{"formula": "Pb3SnTe4", "sg": "C2/m", "case": "+1% biaxial strain in the (001) plane, other dimensions held", "xc": "GFN1-xTB (tight binding)", "ΔE vs. the undeformed cell [meV atom⁻¹]": 4.680, "average in-plane normal stress (+ tensile, − compressive) [GPa]": 2.544}
{"formula": "Zr6RuGa2", "sg": "P-62m", "xc": "DFT-r2SCAN", "formation energy [eV/atom]": -0.48}
{"formula": "MnGeO3 ilmenite", "case": "-0.5% biaxial strain in the (0001) plane", "xc": "DFT-r2SCAN", "ε⊥ (normal to the (0001) plane) [%]": 0.430}
{"formula": "Sr6LiMgIn4", "sg": "C2/m", "case": "-1.5% uniaxial strain along [100]", "xc": "DFT-r2SCAN", "V/N [Å³/atom]": 34.1}
{"formula": "GdVO4", "sg": "P4/nbm", "xc": "optB88-vdW+U+SOC", "maximum site-projected spin moment [μB]": 6.795, "maximum on-site orbital magnetic moment (absolute value) [μB]": 0.008}
{"formula": "NbCo2", "sg": "P6_3/mmc", "case": "+0.8% biaxial strain in the (0001) plane", "xc": "rVV10", "electronic density of states near the Fermi level (within about 0.4 eV) [states/eV per atom]": 1.487, "spin polarization near the Fermi level [%]": -5.36, "maximum site-projected spin moment [μB]": 0.550}
{"formula": "GeCl3", "sg": "R-3", "case": "at 1 GPa", "xc": "G0W0+BSE", "binding energy of the first direct exciton [eV]": 1.317, "EX (lowest bright state) [eV]": 5.615, "strong optical absorption onset E_onset at 10 μm⁻¹ [eV]": 5.450, "spectral reflectance at 589 nm [%]": 7.413, "refractive index at 589 nm": 1.748}
{"formula": "CsCl-type RhAl", "case": "-1.5% biaxial strain in the (001) plane", "xc": "DFT-PBEsol", "electronic density of states near the Fermi level (within about 0.2 eV) [states/eV per atom]": 0.319, "average Fermi velocity [10⁵ m/s]": 5.247, "ΔE vs. the undeformed cell [meV atom⁻¹]": 5.874, "average in-plane normal stress (+ tensile, − compressive) [GPa]": -4.138}
{"formula": "MnVRh10", "sg": "Imm2", "xc": "SevenNet-0 (machine-learned potential)", "remark": "not the ground state; without LO-TO splitting", "highest optical phonon frequency at Γ [1/cm]": 222}
{"formula": "IrTeBr", "sg": "P3m1", "xc": "rev-vdW-DF2", "C13 [GPa]": 20.49, "C33 [GPa]": 25.13, "C44 [GPa]": 11.78, "ν_VRH": 0.273}
{"formula": "ScMgAg2Au3", "sg": "C2", "xc": "HSE12s", "calculated bandgap energy [eV]": 0.00}
{"formula": "C12H4I4O2S4", "sg": "P-1", "case": "+1% biaxial strain in the (100) plane", "xc": "r2SCAN+rVV10", "remark": "doubtful", "shortest O–X distance (X in the first shell) [Å]": 1.238, "maximum first-shell O–neighbour separation r_max [Å]": 1.238}
{"formula": "SnZrO3", "sg": "Amm2", "case": "+1% biaxial strain in the (010) plane", "xc": "DFT-HSE06", "me* [mₑ]": 0.37}
{"formula": "CTe2", "sg": "Pbcn", "case": "-2.4% biaxial strain in the (001) plane", "xc": "HSE06+D3", "lattice parameter a [Å]": 6.459, "b [Å]": 8.379, "c-axis length [Å]": 8.308, "calculated density [g/cm3]": 3.947, "average distance from each atom to its closest neighbor [Å]": 1.896, "shortest Te–X distance (X in the first shell) [Å]": 1.896}
{"formula": "Ba3IrO5", "sg": "Immm", "xc": "DFT-PBEsol", "V/N [Å³/atom]": 16.4}
{"formula": "Mg3HgS3Se", "sg": "Amm2", "xc": "DFT-r2SCAN", "directional harmonic mean hole mass ⟨1/mh*⟩⁻¹ [mₑ]": 0.536, "G_VRH [GPa]": 18.61, "Young's modulus (Voigt–Reuss–Hill average) [GPa]": 50.37, "ν_VRH": 0.353, "vL (polycrystal) [km/s]": 4.626}
{"formula": "Pb2CoTeO6", "sg": "R-3", "case": "+3.6% uniaxial strain along [0001]", "xc": "DFT-r2SCAN", "maximum site-projected spin moment [μB]": 2.700, "ΔE vs. the undeformed cell [meV atom⁻¹]": 8.184, "applied uniaxial stress (σ > 0 for tension) [GPa]": 5.677, "observed": "Pb2CoTeO6 (P21/c): ordered moment = 2.43 μB (for Co, at 5 K, by neutron diffraction, on a powder)"}
{"formula": "LiLu2NbO6", "sg": "P2_1/c", "case": "-0.8% biaxial strain in the (010) plane", "xc": "DFT-r2SCAN", "V/N [Å³/atom]": 11.4}
{"formula": "Co2Pt2PdNi", "sg": "P4mm", "case": "-1.5% biaxial strain in the (001) plane", "xc": "mBEEF", "magnetization M [Bohr magnetons per atom]": 0.99}
{"formula": "Ni3Bi", "sg": "I4/mmm", "xc": "DFT-HSE06", "remark": "doubtful: it relaxed to a cell whose proportions differ from the given one's by over 8%", "V/N [Å³/atom]": 13.4}
{"formula": "AsSe", "sg": "P2_1/c", "case": "+2% uniaxial strain along [010]", "xc": "SCAN0", "calculated bandgap energy [eV]": 2.63, "observed": "unstrained AsSe (amorphous): optical gap = 2.0 eV (approximate)"}
{"formula": "NiAlPb", "sg": "F-43m", "xc": "DFT-HSE06", "V/N [Å³/atom]": 18.2}
{"formula": "Pt5LiAg2", "sg": "I4/mmm", "case": "+3% biaxial strain in the (001) plane", "xc": "DFT-r2SCAN", "electronic density of states near the Fermi level (within about 0.2 eV) [states/eV per atom]": 0.598, "average in-plane normal stress (+ tensile, − compressive) [GPa]": 6.075}
{"formula": "Cr3GaC2", "sg": "P6_3/mmc", "case": "+1% uniaxial strain along [11-20]", "xc": "r2SCAN-L", "magnetization M [Bohr magnetons per atom]": 0.60}
{"formula": "L12 Ni3Ge", "xc": "rVV10", "electronic density of states near the Fermi level (within about 0.2 eV) [states/eV per atom]": 0.641, "average Fermi velocity [10⁵ m/s]": 1.381, "G_VRH [GPa]": 82.11, "Young's modulus (Voigt–Reuss–Hill average) [GPa]": 214.1, "C11 [GPa]": 262.9, "C12 [GPa]": 141.7, "observed": "C11 = 263 GPa (L12), C12 = 143 GPa (L12)"}
{"formula": "LuScCu2O2Se2", "sg": "P4mm", "case": "at 10 GPa", "xc": "DFT-HSE06", "lattice parameter a [Å]": 3.676, "c-axis length [Å]": 8.381, "calculated density [g/cm3]": 7.872, "average distance from each atom to its closest neighbor [Å]": 2.271, "shortest Lu–X distance (X in the first shell) [Å]": 2.171, "maximum first-shell Lu–neighbour separation r_max [Å]": 2.171}
{"formula": "Fe4Co6Pd5Pt", "sg": "P-1", "xc": "DFT-HSE06", "magnetization M [Bohr magnetons per atom]": 1.65}
{"formula": "C24H56BiI9N4", "sg": "P-1", "xc": "HISS", "calculated smallest direct gap [eV]": 3.159, "observed": "optical gap = 1.58 eV (absorption onset)"}
{"formula": "MgZr3O", "sg": "Cmcm", "xc": "DFT-PBEsol", "remark": "without LO-TO splitting", "highest optical phonon frequency at Γ [1/cm]": 495}
{"formula": "gamma′-AlCo3", "xc": "DFT-PBEsol", "V/N [Å³/atom]": 11.0}
{"formula": "CuGa4AlTe8", "sg": "P-42m", "case": "-1.5% uniaxial strain along [001]", "xc": "Hartree-Fock", "strong optical absorption onset E_onset at 10 μm⁻¹ [eV]": 6.396, "spectral reflectance at 589 nm [%]": 14.77, "refractive index at 589 nm": 2.249, "absorption index k at 589 nm": 0.000, "refractive index at 193 nm": 3.149, "absorption index k at 193 nm": 0.178}
{"formula": "Ti2MnIr2PdIn2", "sg": "P-4m2", "xc": "DFT-PBEsol", "V/N [Å³/atom]": 15.2}